DFT results

1. Ti$_{4}$CoZn$_{3}$ [P4/mmm]: DFT (LDA) (remark: doubtful: it includes the strain energy of another functional's geometry) formation energy from the elements -0.3 eV atom⁻¹
2. SrAg$_{2}$Te$_{2}$ [P$\bar{3}$m1]: rev-vdW-DF2 lowest Γ-point phonon frequency excluding acoustic modes (imaginary reported as negative) 29.94 cm^-1
3. Co$_{4}$Ni$_{4}$N [I4/mmm]: DFT-HSE06 total magnetic moment per atom 1.2 Bohr magnetons per atom
4. 3R-GaSe, 3 GPa: vdW-DF3-opt1 cell volume per atom 23 Å3/atom; vs experimental value: GaSe (P63/mmc) at ambient pressure: volume = 24.24 Å³/atom (diffraction)